Simulation summary

DFT-PBEsol gives trigonal Sc3AsS2 in P-3m1, #164 a DOS near EF (about ±0.2 eV) of 0.432 states/eV per atom, an arithmetic mean of the Voigt and Reuss shear moduli of 60.30 GPa, a modulus of elasticity (Hill average) of 151.2 GPa, an elastic stiffness coefficient c11 of 177.8 GPa, an elastic stiffness coefficient c12 of 54.05 GPa and an elastic stiffness coefficient c13 of 75.11 GPa.
DFT-r2SCAN gives fcc Ir in Fm-3m, #225 a DOS near EF (about ±0.4 eV) of 0.899 states/eV per atom.
HISS gives monoclinic AuGaS2 (010) in Cc, #9 (12.6 Å thick film) an E_vac − E_VBM of 6.7 eV.
r²SCAN+SOC predicts that Sn2Si6C5Ge3 in Pm has a DOS near EF (about ±0.4 eV) of 0.152 states/eV per atom.
DFT-r2SCAN predicts that chalcopyrite CdSnAs2 has an a-axis length of 6.158 Å and a cell length c of 12.00 Å. When CdSnAs2 (I-42d) is measured, a = 6.09, c = 11.94 Å.
SevenNet-l3i5 (machine-learned potential) gives Sn(Bi) in cubic NaBi2 in Fd-3m, #227 (1/16 substitution) an energy of substitution of 0.0 eV.
DFT-r2SCAN gives Ru(P) in orthorhombic Ag3PSe4 in Pmn21, #31 (1/4 substitution) a total spin moment ms of the cell of 1 μ_B and a largest single-site spin moment (m_max) of 0.417 μ_B.
PET-OMat-S (machine-learned potential) predicts that tetragonal Pd3Al in P4/mbm, #127 has a compression modulus of 157 GPa.
DFT-r2SCAN gives tetragonal FeCo5 in P4/mmm, #123 a DOS near EF (about ±0.2 eV) of 0.648 states/eV per atom, an electron spin polarization in an energy window around EF of -63.37 % and a largest single-site spin moment (m_max) of 2.770 μ_B.
PBE0 predicts that rhombohedral Sc4InN5 in R-3m, #166 has a computed widest gap in the density of states around EF of 2.248 eV and a computed energy separation between the highest filled and lowest empty states of 2.248 eV.
PET-OMat-S (machine-learned potential) predicts that orthorhombic Pd4Pt2Ge3 in Amm2, #38 has a Debye temperature from elastic constants of 230.1 K.
DFT-r2SCAN gives monoclinic Pb2Ti4O9ClF in Cm, #8 an average distance between F and its 4 nearest neighbours of 2.474 Å and an average distance between Cl and its 4 nearest neighbours of 2.876 Å.